DFT results

delta-hafnium mononitride by r2SCAN meta-GGA -> cohesive energy 7.45 eV per atom; vs experiment: cohesive energy 7.57 eV per atom (cubic, atomization energy from thermochemical data at 298 K)
alpha-sodium iridate by optB86b-vdW -> calculated band gap 0.00 eV; vs experiment: optical gap 0.34 eV (onset of Mott gap, approximate)
CoGa3 (space group P42/mnm) by HSE06+D3 -> formation energy -0.18 eV/atom; vs experiment: formation enthalpy -117.6 kJ/mol (powder, 298 K, direct synthesis calorimetry)
hexagonal lanthanum(III) oxide (space group #164) by rev-vdW-DF2 -> bulk modulus 119 GPa; vs experiment: bulk modulus 113 GPa (A-type hexagonal)
2H-zinc(II) sulfide by BEEF-vdW -> bulk modulus 66 GPa; vs experiment: bulk modulus 76.4 GPa (single crystal)
C15 Bi2Cs by optB88-vdW -> formation energy -0.42 eV/atom
monoclinic cadmium metasilicate by LAK -> volume 13.0 Å³/atom; vs experiment: volume 12.62 Å³/atom (293 K, diffraction)
spinel ZnCr2S4 (space group Fd-3m) by r2SCAN meta-GGA (remark: without LO-TO splitting) -> highest zone-center phonon frequency 386 cm-1
BaNaO9P3 (space group #19) by r²SCAN0 -> calculated band gap 8.73 eV
mullite-type AlBO4Pb by r²SCAN0 -> volume 11.4 Å³/atom; vs experiment: volume 11.33 Å³/atom (diffraction)
PbCl2-type barium diiodide by DFT (PBEsol) -> formation energy -1.82 eV/atom; vs experiment: formation enthalpy -144 kcal/mol (PbCl2 type, 298 K)
Ba(IO3)2·H2O (space group #15) by optB88-vdW -> lattice constant a 13.206 Å, lattice constant b 7.955 Å, lattice constant c 9.063 Å, cell angle β 131.50 degrees; vs experiment: b = 7.981 Å (single crystal, 295 K, single-crystal X-ray diffraction, on the paper's own axes)
Al (space group Fm-3m) by SCAN -> elastic constant C33 111 GPa, elastic constant C44 21.9 GPa, elastic constant C66 21.9 GPa; vs experiment: C44 28.53 GPa (single crystal, 298 K)
CdCsTe3Tm (space group #63) by HSE06, corrected for spin-orbit coupling (remark: 4f levels left out) -> calculated least direct gap 2.04 eV; vs experiment: band gap 2.01 eV (orthorhombic)
BaHgS2 (space group #26) by HSE06 hybrid DFT -> volume 28.3 Å³/atom; vs experiment: volume 27.86 Å³/atom (296 K, diffraction)
full-Heusler Co2MnSi, structure relaxed at the r²SCAN level by RPA (remark: from ferromagnetic hcp Co and α-Mn) -> formation energy -0.36 eV/atom; vs experiment: formation enthalpy -169.6 kJ/mol (powder, 298 K, high-temperature direct synthesis calorimetry)
tetraberyllium boride (space group #129) by rVV10 -> formation energy 0.00 eV/atom; vs experiment: formation enthalpy -18.8 kcal/mol (298 K)
Mo3Ni2O8 (space group #186) by PBE+D3 (remark: D3 may have made this false) -> spin moment of Ni 1.47 μB; vs experiment: ordered moment 1.1 μB (hexagonal, polar honeycomb M2Mo3O8 type, single crystal, for Ni, 2 K, single-crystal neutron diffraction)
CaTa4O11 (space group P6322) by DFT (PBEsol) -> electronic permittivity 5.18
alpha-lithium iridate (space group #12) by DFT (PBEsol) -> lattice constant a 4.952 Å, lattice constant b 8.966 Å, lattice constant c 5.093 Å, cell angle β 108.62 degrees; vs experiment: a = 5.175, b = 8.936, c = 5.119 Å (single crystal, 295 K, single-crystal X-ray diffraction, on the paper's own axes)
I4STl6 (space group #128), lattice parameters and atomic positions from r2SCAN+rVV10 by evGW0 -> calculated band gap 2.71 eV; vs experiment: band gap 2.1 eV
spinel magnesium chromite by optB88-vdW -> volume 10.4 Å³/atom; vs experiment: volume 10.33 Å³/atom (diffraction)
orthorhombic gadolinium manganite by r2SCAN meta-GGA -> longitudinal speed of sound 5.92 km/s, transverse speed of sound 3.13 km/s, Debye temperature 458 K; vs experiment: Debye temperature 474 K (calorimetric, approximate, from low-temperature specific heat)
fluorite-type strontium difluoride, structure relaxed at the r²SCAN level by G0W0@HSE06 -> calculated least direct gap 11.78 eV